[PET-OMat-S (machine-learned potential)] GeSb₂SeTe₃, atomically thin sheet, -0.5% biaxial strain in its plane: strain-induced change in total energy = 0.225 meV per atom, average in-plane stress (tensile positive) = -0.320 N/m
[PBE] trigonal RuRhNi (#156): bulk resistivity × MFP, directional mean = 4.761 10⁻¹⁶ Ω m², basal-plane ρλ = 4.377 10⁻¹⁶ Ω m², ρλ along the c-axis = 5.773 10⁻¹⁶ Ω m²
[PBEsol] α′-Ag₃In: V/N = 17.7 Å³ per atom; vs experiment: volume = 17.79 Å³/atom (diffraction)
[PBEsol] tetragonal ZnCdAl (#99): DOS near E_F (about ±0.2 eV) = 0.283 states/eV per atom, mean Fermi velocity ⟨v_F⟩ = 10.47 10⁵ m/s
[PBE] tetragonal Mg₂Ir₅CoB₂ (#127): largest atomic spin magnetic moment = 1.920 Bohr magnetons
[MACE-MPA-0 (machine-learned potential)] full-Heusler MnNi₂Sb: bulk elastic modulus = 132 GPa
[LDA] cubic La₂RuCoO₆ (#225): formation energy per atom = -2.44 eV per atom
[LDA] monoclinic TiMo₇ (#12), -3% uniaxial strain along [001], other dimensions held (remark: doubtful): strain-induced change in total energy = 18.93 meV per atom
[PBEsol] NbMoS₃Se, atomically thin sheet, -0.75% uniaxial strain along a shortest lattice vector: DOS near E_F (about ±0.2 eV) = 0.476 states/eV per atom
[optB88-vdW] hexagonal MgMn₆Sn₆ (#191): magnetic moment per atom = 1.01 Bohr magnetons per atom
[MS2] beta-bismuth(III) oxide: calculated minimum direct band gap = 1.696 eV; vs experiment: band gap = 2.58 eV (β, tetragonal)
[r²SCAN] LiTiV2O6 (Cm) (remark: doubtful: it includes the strain energy of another functional's geometry): formation energy per atom = -2.78 eV per atom